Task: estimate the MS2 result for HfZr4CN4 (Imm2).
Answer: D(E) averaged from about 0.2 eV below to about 0.2 eV above EF 0.304 states/eV per atom

Task: estimate the PBE+D3 result for Ag2SeTe (R-3m).
Answer: D(E) averaged from about 0.2 eV below to about 0.2 eV above EF 0.495 states/eV per atom and mean magnitude of the group velocity on the Fermi surface 7.683 10⁵ m/s

Task: estimate the GGA-PBE result for PtPdTe2Se2 (Pm).
Answer: D(E) averaged from about 0.2 eV below to about 0.2 eV above EF 0.413 states/eV per atom

Task: estimate the GGA-PBEsol result for tungsten molybdenum nitride (WMo3N4) (P-6m2) (uniaxial strain ∥ [0001]: -1.5%).
Answer: D(E) averaged from about 0.2 eV below to about 0.2 eV above EF 0.360 states/eV per atom, strain energy per atom 5.206 meV per atom and applied uniaxial stress (σ > 0 for tension) -10.97 GPa

Q: What does GGA-PBE give for tin silicide (SnSi2) (P6/mmm)?
A: The D(E) averaged from about 0.2 eV below to about 0.2 eV above EF is 0.554 states/eV per atom, the mean magnitude of the group velocity on the Fermi surface is 11.03 10⁵ m/s and the relative energy E_rel (reference: P3m1 structure) is 282.4 meV per atom.

Task: estimate the r²SCAN result for the Ni-Al compound NiAl2 (I4/mmm).
Answer: D(E) averaged from about 0.2 eV below to about 0.2 eV above EF 0.253 states/eV per atom and mean magnitude of the group velocity on the Fermi surface 7.972 10⁵ m/s

Q: What does r²SCAN give for TaAl (P4/mmm) (remark: doubtful)?
A: The D(E) averaged from about 0.2 eV below to about 0.2 eV above EF is 0.353 states/eV per atom.

Q: What does PBEsol+SOC give for alpha-yttrium?
A: The D(E) averaged from about 0.2 eV below to about 0.2 eV above EF is 1.991 states/eV per atom.

Task: estimate the rev-vdW-DF2 result for sodium silver antimonide (NaAg4Sb2) (R-3m).
Answer: D(E) averaged from about 0.2 eV below to about 0.2 eV above EF 0.309 states/eV per atom

Q: What does DFT-LDA give for Ti4CN (I-4m2)?
A: The D(E) averaged from about 0.2 eV below to about 0.2 eV above EF is 0.518 states/eV per atom.

Task: estimate the RPBE result for Be (beryllium) (P63/mmc) (at 16 GPa).
Answer: D(E) averaged from about 0.2 eV below to about 0.2 eV above EF 0.046 states/eV per atom

Q: What does GGA-PBE give for WSiC2 (P63mc) (biaxial ε∥ = -2%, (11-20) plane)?
A: The D(E) averaged from about 0.2 eV below to about 0.2 eV above EF is 0.444 states/eV per atom.

Task: estimate the DFT-LDA result for barium nickel arsenide (BaNi2As2) (C2/m) (biaxial ε∥ = +1%, (001) plane).
Answer: D(E) averaged from about 0.2 eV below to about 0.2 eV above EF 0.763 states/eV per atom

Task: estimate the DFT-LDA result for tantalum tungsten molybdenum sulfide (TaWMoS6) (P3m1) (biaxial ε∥ = +0.75%, (0001) plane).
Answer: D(E) averaged from about 0.2 eV below to about 0.2 eV above EF 0.271 states/eV per atom

Q: What does TPSS give for platinum palladium nickel germanide (PtPdNi2Ge4) (Pm) (biaxial ε∥ = +1%, (001) plane) (remark: doubtful: the average over energy may be far from the value at the Fermi level itself, and can even change the other way)?
A: The D(E) averaged from about 0.2 eV below to about 0.2 eV above EF is 0.292 states/eV per atom.

In the lab, AuZn (Pm-3m) shows a C11 of 147.4 GPa (single crystal, experiment) and a C12 of 126.3 GPa (single crystal, ultrasonic pulse echo).
Task: estimate the GGA-PBEsol result for β′-AuZn.
Answer: D(E) averaged from about 0.2 eV below to about 0.2 eV above EF 0.238 states/eV per atom, mean magnitude of the group velocity on the Fermi surface 14.79 10⁵ m/s, Voigt–Reuss–Hill shear modulus 20.75 GPa, Young's modulus (Voigt–Reuss–Hill average) 59.44 GPa, elastic stiffness constant C11 150.0 GPa and elastic stiffness constant C12 145.5 GPa